First-principles data

triclinic P8Se12 [P-1, triclinic]; r2SCAN+D4; net moment 0.00 μB per atom
orthorhombic Mn2FeGe3 [Cmmm, orthorhombic]; DFT (r2SCAN); volume 14.9 Å³ per atom
SrPa2O6 [Pnma]; DFT (r2SCAN); net moment 0.00 μB per atom
orthorhombic Ag2CuO2 [Immm, orthorhombic]; hybrid DFT (HSE06); energy of formation -0.23 eV per atom
Zr5Sn3Sb [Cmcm]; DFT (r2SCAN); energy of formation -0.70 eV per atom
La3Ni4Zn4 [Immm]; DFT-PBE; shear modulus 19.2 GPa; Young's modulus 53 GPa
garnet-type Ca3Fe2Ge3O12; r2SCAN+U; volume 11.7 Å³ per atom [measured: volume = 11.69 Å³/atom (300 K, diffraction)]
rhombohedral Eu2PI [R-3m, rhombohedral]; r2SCAN+U, with Eu²⁺ and U = 5 eV; position of the lowest empty 4f level by r2SCAN+U 9.6 eV; position of the highest filled 4f level by r2SCAN+U -0.8 eV
Gd6FeTe2 [P-62m]; DFT (r2SCAN); bulk modulus 55 GPa
V5Co2B12 [Immm]; DFT (r2SCAN); volume 7.7 Å³ per atom
ScMgMn2Ni8 [P-4m2]; DFT (r2SCAN); largest atomic moment 4.02 μB; magnetisation 0.93 T; size of the spin polarisation at Fermi level 64 %; lead of parallel spins over the best other order 14 meV per magnetic atom
hexagonal CsTiBr3 [P6_3/mmc, hexagonal]; r2SCAN+U+rVV10; spin polarisation of a current along its best direction 0.0 %; largest altermagnetic splitting 0.00 eV; mean altermagnetic splitting 0.000 eV